Computed values

* NiAs-type ScTe in P6$_{3}$/mmc, #194, -2.4% uniaxial strain along [11-20]: r²SCAN density of electronic states g(E) within roughly 0.2 eV on either side of the Fermi level 0.767 states/eV per atom, average electron speed at the Fermi level 3.131 10⁵ m/s, uniaxial stress (tension positive) -1.742 GPa
* AsBaF in Cmcm, #63: r²SCAN a-axis length 4.486 Å, lattice constant b 14.78 Å, cell parameter along the c axis 4.365 Å, ρ 5.307 g/cm3, ⟨d$_{NN}$⟩ 2.599 Å
* B$_{2}$O$_{6}$Sr$_{3}$ in R-3c, #167: HSE theoretical E$_{g}$ (direct) 6.303 eV
* Ti$_{2}$WAl$_{3}$ intermetallic in Cmmm, #65: PET-OMat-S (machine-learned potential) bulk modulus K 133 GPa
* strontium lanthanum vanadium oxide SrLaVO$_{4}$ in Fmm2, #42: SevenNet-0 (machine-learned potential) relative energy vs. the Cmmm polymorph -7.25 meV/atom
* Pb$_{6}$S$_{5}$Se in C2/m, #12: M06-SX theoretical E$_{g}$ (direct) 0.929 eV
* AlB$_{2}$Mn$_{2}$ MAB phase in Cmmm, #65, spins 120° spiral: GGA-PBEsol a-axis length 2.869 Å, lattice constant b 10.99 Å, cell parameter along the c axis 2.791 Å, ρ 5.981 g/cm3, ⟨d$_{NN}$⟩ 1.990 Å [experiment: AlB2Mn2 (Cmmm): a = 2.92, b = 11.08, c = 2.89 Å (diffraction, on the paper's own axes)]
* thiourea (CH$_{4}$N$_{2}$S) in Pnma, #62, at 4 GPa: r²SCAN+D4 average volume per atom 8.7 Å^3/atom [experiment: CH4N2S (Pnma) at ambient pressure: volume = 11.27 Å³/atom (diffraction)]
* Sc$_{2}$Ni$_{8}$ZnAu intermetallic in P-4m2, #115: PET-OMat-S (machine-learned potential) formation enthalpy -0.41 eV atom⁻¹
* GeO$_{6}$Si$_{2}$ in C2, #5: GGA-PBEsol a-axis length 8.666 Å, lattice constant b 4.931 Å, cell parameter along the c axis 5.511 Å, ρ 3.170 g/cm3, ⟨d$_{NN}$⟩ 1.639 Å, conventional unit-cell parameter β 90.65 deg
* zirconium sulfide ZrS$_{2}$ in R-3m, #166: DD-PBE0 theoretical band gap 1.42 eV [experiment: ZrS2 (phase not stated): band gap = 1.7 eV (bulk)]
* B$_{4}$N$_{3}$P in Amm2, #38: GFN1-xTB (tight binding) CBM effective mass 1.46 m_0